Calculated properties

At the DFT-PBE level, Co3NiFe8 (Pm-3m) shows a total magnetic moment per atom of 2.30 μB per atom.
According to DFT-r2SCAN, ScZr2V (Pmm2) has a theoretical electronic band gap of 0.00 eV.
According to PBE+D3(BJ), Ba2CdSnH8 (P4mm) ((001) in-plane biaxial strain of -3%) has a volume per atom of 14.1 Å³ per atom.
At the DFT-PBEsol level, rock-salt MgS (Fm-3m) (+1.5% biaxial strain in the (111) plane) (remark: without LO-TO splitting) shows a highest Γ-point phonon frequency of 229 1/cm. In the lab, unstrained MgS (Fm-3m) shows a highest zone-centre phonon of 240 cm⁻¹ (infrared spectroscopy).